Calculated properties

## Ag7O12Zr4 (space group No. 157)
r2SCAN results
mean atomic volume: 16.2 A^3/atom

## Li9MgNa2O36SiV11 (space group No. 1)
r2SCAN results
mean atomic volume: 12.1 A^3/atom

## B18HRe12 (space group No. 157), NM calculation
r2SCAN results
mean atomic volume: 9.4 A^3/atom

## CaAlSnN3 (space group R3m)
HSE06 results
mean atomic volume: 12.2 A^3/atom

## Cd7STe6 (space group No. 160)
r²SCAN+rVV10 results
mean atomic volume: 33.1 A^3/atom

## AuIn (space group No. 225)
r2SCAN results
mean atomic volume: 22.9 A^3/atom

## GaO14P4V (space group No. 2)
r²SCAN+rVV10 results
mean atomic volume: 12.2 A^3/atom

## Fe5Ge2Ti3 (space group No. 166)
r2SCAN results
mean atomic volume: 12.0 A^3/atom

## Hg2CdTe2Se (space group Cmc21)
r²SCAN+rVV10 results
mean atomic volume: 32.6 A^3/atom

## TaGa (space group Cmcm)
r2SCAN results
mean atomic volume: 16.2 A^3/atom

## Cu2HfSi2 (space group No. 63)
r2SCAN results
mean atomic volume: 14.3 A^3/atom

## Ca4NO4Y (space group No. 87)
r2SCAN results
mean atomic volume: 14.1 A^3/atom

## GaCrMoO6 (space group P42nm)
r²SCAN+U results
mean atomic volume: 10.3 A^3/atom

## Pb3HgRu4O14 (space group C2)
r2SCAN results
mean atomic volume: 12.7 A^3/atom

## GeLi2Pd4Si (space group No. 11)
r²SCAN+rVV10 results
mean atomic volume: 13.2 A^3/atom

## Sc3Mo2Pb2B8 (space group P-6m2)
r2SCAN results
mean atomic volume: 12.4 A^3/atom

## In7O12Sc (space group No. 146)
r2SCAN results
mean atomic volume: 12.6 A^3/atom

## CuLaNaO6W (space group No. 11)
HSE06 results
mean atomic volume: 12.2 A^3/atom

## BaGeO3 (space group Pnma)
r2SCAN results
mean atomic volume: 16.5 A^3/atom

## Ca9Ru2O9 (space group I4/mmm)
r2SCAN results
mean atomic volume: 13.8 A^3/atom

## AgBiS2 (space group No. 62)
r²SCAN+rVV10 results
mean atomic volume: 24.6 A^3/atom
experiment: AgBiS2 (P-3m1): volume 22.79 Å³/atom (diffraction)

## Al5Cu5GeO12 (space group No. 6)
r²SCAN+U results
mean atomic volume: 10.1 A^3/atom

## B4Pd7 (space group No. 14)
r2SCAN results
mean atomic volume: 12.4 A^3/atom

## Ba2Sc8Ir5Al3 (space group I4/mmm)
PBEsol results
mean atomic volume: 21.2 A^3/atom

## Ga15N15ORu (space group No. 8)
r2SCAN results
mean atomic volume: 11.6 A^3/atom

## SrCaTeSe (space group R3m)
r²SCAN+rVV10 results
mean atomic volume: 31.1 A^3/atom

## C2Hf3Sn2 (space group No. 164)
PBEsol results
mean atomic volume: 16.9 A^3/atom

## B14Li3Ti6 (space group No. 166)
r2SCAN results
mean atomic volume: 9.6 A^3/atom

## CaGa4O8Zn (space group No. 216)
r2SCAN results
mean atomic volume: 11.1 A^3/atom

## CoNiSn3 (space group P3m1)
r2SCAN results
mean atomic volume: 18.0 A^3/atom

## O9Rb6W2 (space group No. 87)
r2SCAN results
mean atomic volume: 21.9 A^3/atom

## Co3CrGe2SnTiW (space group No. 31)
r2SCAN results
mean atomic volume: 15.2 A^3/atom